SevenNet-0 (machine-learned potential) predicts that FeMgGe (P-62m, #189) (remark: without LO-TO splitting) has a top optical phonon of 258 cm⁻¹.
MACE-MPA-0 (machine-learned potential) gives CuLaRbO3 (Imm2, #44) (remark: without LO-TO splitting) a top optical phonon of 504 cm⁻¹.
PET-OMat-S (machine-learned potential) predicts that W2VTa (P2/m, #10) (remark: without LO-TO splitting) has a top optical phonon of 271 cm⁻¹.
PET-OMat-S+D3(BJ) (machine-learned potential) gives ordered Sb2S1.5Te1.5 (C2/m, #12) (remark: without LO-TO splitting) a top optical phonon of 244 cm⁻¹.
PET-OMat-S (machine-learned potential) predicts that ordered Sn0.1Si0.9 (I-4, #82) (remark: without LO-TO splitting) has a top optical phonon of 492 cm⁻¹.
DFT (PBEsol) predicts that ordered GaP0.5Sb0.5 (P-4m2, #115) (remark: without LO-TO splitting) has a top optical phonon of 321 cm⁻¹.
PET-MAD-S 1.6 (machine-learned potential) gives Al4CuZr (Cmme, #67) (remark: without LO-TO splitting) a top optical phonon of 362 cm⁻¹.
MACE-MPA-0 (machine-learned potential) gives Cu3Au-type SnPt3 (2.5 GPa) (remark: without LO-TO splitting) a top optical phonon of 167 cm⁻¹.
EAM (force field) predicts that PtNiAl4 (I422) (remark: without LO-TO splitting) has a top optical phonon of 284 cm⁻¹.
MACE-MPA-0+D3(BJ) (machine-learned potential) gives ordered In0.5Ga0.5P0.5As0.5 (Pmm2, #25) (ε_biax = +1.5% in the (001) plane) (remark: without LO-TO splitting) a top optical phonon of 314 cm⁻¹.
DFT (PBEsol) predicts that SrCaZrTiO6 (Pmm2) (remark: without LO-TO splitting) has a top optical phonon of 815 cm⁻¹.
r2SCAN meta-GGA gives purple plague (AuAl2) (Fm-3m) (remark: without LO-TO splitting) a top optical phonon of 264 cm⁻¹.
PBE+D3 predicts that ordered AlP0.5Sb0.5 (R3m, #160) (0.5 GPa) (remark: without LO-TO splitting) has a top optical phonon of 416 cm⁻¹.
rigid-ion Morse (force field) predicts that TiSiO4 (Cmmm) (-0.8% biaxial strain in the (010) plane) (remark: without LO-TO splitting) has a top optical phonon of 967 cm⁻¹.
PET-MAD-S 1.6 (machine-learned potential) gives InY6BN8 (C2/m, #12) (remark: without LO-TO splitting) a top optical phonon of 1616 cm⁻¹.
DFT (PBEsol) gives Sn2CuAu (Pmma, #51) (remark: without LO-TO splitting) a top optical phonon of 207 cm⁻¹.
PET-OMat-S+D3(BJ) (machine-learned potential) gives a sheet of WMoS4 (on the lattice of WMoSe4) (remark: without LO-TO splitting) a top optical phonon of 435 cm⁻¹.
bond-order (force field) predicts that gallium arsenide (shear strain of +1.5% between the [110] and [001] directions) (remark: without LO-TO splitting) has a top optical phonon of 306 cm⁻¹. Experimentally, unstrained GaAs (F-43m) has a highest zone-centre phonon of 268.2 cm⁻¹ (far-infrared ellipsometry).
PET-OMAD-S (machine-learned potential) gives NbZrSi2 (Pmmm, #47) (remark: without LO-TO splitting) a top optical phonon of 398 cm⁻¹.
PET-OMat-S (machine-learned potential) gives PdAgSi2 (Cmcm, #63) (remark: without LO-TO splitting) a top optical phonon of 417 cm⁻¹.
PET-OMat-S (machine-learned potential) predicts that CuAu2Co (C2/m, #12) (remark: without LO-TO splitting) has a top optical phonon of 217 cm⁻¹.
MEAM (force field) gives Fe2CoNi (P4mm) (remark: without LO-TO splitting) a top optical phonon of 282 cm⁻¹.
CHGNet 0.3.0 (machine-learned potential) predicts that TaPbO3 (Pm-3m, #221) (20 GPa) (remark: without LO-TO splitting) has a top optical phonon of 518 cm⁻¹.
RPBE gives magnesium silicon nitride (P3m1, #156) (+1.5% equibiaxial strain in (0001), other strain components zero) (remark: without LO-TO splitting) a top optical phonon of 996 cm⁻¹. Experimentally, unstrained MgSiN2 (wurtzite-derived orthorhombic, Pna21) has a highest zone-centre phonon of 1026 cm⁻¹ (powder, Raman).